Simulation summary

Mo2VSi6 (C222) / GGA-PBEsol (remark: without LO-TO splitting) / maximum zone-center phonon frequency (no LO-TO splitting): 445 cm^-1
AsCuLa2S5 (Ima2, No. 46) / PET-OMat-S (machine-learned potential) (remark: without LO-TO splitting) / maximum zone-center phonon frequency (no LO-TO splitting): 366 cm^-1
As4Ca3Pd (Immm, No. 71), on the lattice of Sr3PdAs4 / GGA-PBEsol (remark: without LO-TO splitting) / maximum zone-center phonon frequency (no LO-TO splitting): 224 cm^-1
CoRh2Ta (P4/mmm, No. 123) / GGA-PBEsol (remark: without LO-TO splitting) / maximum zone-center phonon frequency (no LO-TO splitting): 243 cm^-1
AgH6InRu (P312, No. 149), on the lattice of KInRuH6 / GGA-PBEsol (remark: doubtful: a control may not isolate what it is meant to, or may not be quite as described; without LO-TO splitting) / maximum zone-center phonon frequency (no LO-TO splitting): 1739 cm^-1
IrSnV (F-43m, No. 216) / HSE (remark: without LO-TO splitting) / maximum zone-center phonon frequency (no LO-TO splitting): 212 cm^-1
Ni2W (Cmcm, No. 63) / GGA-PBEsol (remark: without LO-TO splitting) / maximum zone-center phonon frequency (no LO-TO splitting): 277 cm^-1
Al4NiSi (P4/mmm, No. 123), on the lattice of PtAl4Si / PET-OMat-S (machine-learned potential) (remark: without LO-TO splitting) / maximum zone-center phonon frequency (no LO-TO splitting): 332 cm^-1
Li4AgCl5 (R3m) / PET-OMat-S (machine-learned potential) (remark: without LO-TO splitting) / maximum zone-center phonon frequency (no LO-TO splitting): 407 cm^-1
Al3As2InN2 (P3m1, No. 156) / PET-OMAD-S (machine-learned potential) (remark: without LO-TO splitting) / maximum zone-center phonon frequency (no LO-TO splitting): 665 cm^-1
BN2Sc (R3m, No. 160) / GGA-PBEsol (remark: without LO-TO splitting) / maximum zone-center phonon frequency (no LO-TO splitting): 1098 cm^-1
CO2 (P4_2/mnm, No. 136) / rVV10 (remark: without LO-TO splitting) / maximum zone-center phonon frequency (no LO-TO splitting): 2274 cm^-1 [lab value: CO2 (alpha-CO2 (cubic), Pa-3): highest zone-centre phonon 2344 cm⁻¹ (film, 65 K, infrared transmission spectroscopy)]
InKSe4Zn2 (I222, No. 23) / r²SCAN (remark: without LO-TO splitting) / maximum zone-center phonon frequency (no LO-TO splitting): 326 cm^-1
Al4BrClI2Te4 (P1, No. 1) / HSE06+D3(BJ) (remark: without LO-TO splitting) / maximum zone-center phonon frequency (no LO-TO splitting): 522 cm^-1
AuNTi3 (Pm-3m, No. 221) / LDA (remark: without LO-TO splitting) / maximum zone-center phonon frequency (no LO-TO splitting): 689 cm^-1
HfGeN2O (I4mm) / GGA-PBEsol (remark: without LO-TO splitting) / maximum zone-center phonon frequency (no LO-TO splitting): 863 cm^-1